We ran DFT (r2SCAN) on Zr5As2Te4 [R-3m, No. 166] and found that its cell volume per atom is 25 Å3/atom.

When LiCdInSe3 [P21] is calculated with r2SCAN+rVV10, the cell volume per atom is 27 Å3/atom.

We ran r2SCAN+rVV10 on Sr3In8Sn3 [Cm] and found that its cell volume per atom is 29 Å3/atom.

When Fe3NiSi [C2/m, No. 12] is calculated with DFT (r2SCAN), the cell volume per atom is 11 Å3/atom.

When Hf8Nb24C31F [Pm-3m, No. 221] (spin polarisation off) is calculated with DFT (r2SCAN), the cell volume per atom is 12 Å3/atom.

We ran r2SCAN+rVV10 on CsKPb2Cl6 [Amm2] and found that its cell volume per atom is 34 Å3/atom.

When MgHgO2 [R-3m] is calculated with B3LYP, the cell volume per atom is 14 Å3/atom.

When columbite-type ZnV2O6 is calculated with DFT (r2SCAN), the cell volume per atom is 10 Å3/atom. In the lab, ZnV2O6 (C2) shows a volume of 11.07 Å³/atom (diffraction).

We ran optB86b-vdW on Hg2Tl2Te [R-3m] and found that its cell volume per atom is 31 Å3/atom.

When CaAu2Ga [Pnma, No. 62] is calculated with DFT (r2SCAN), the cell volume per atom is 20 Å3/atom.

When La3Ga4Ge4 [P2/m, No. 10] is calculated with r2SCAN+rVV10, the cell volume per atom is 23 Å3/atom.

When Au2Al2Sn [P6_3/mmc, No. 194] is calculated with DFT (r2SCAN), the cell volume per atom is 20 Å3/atom.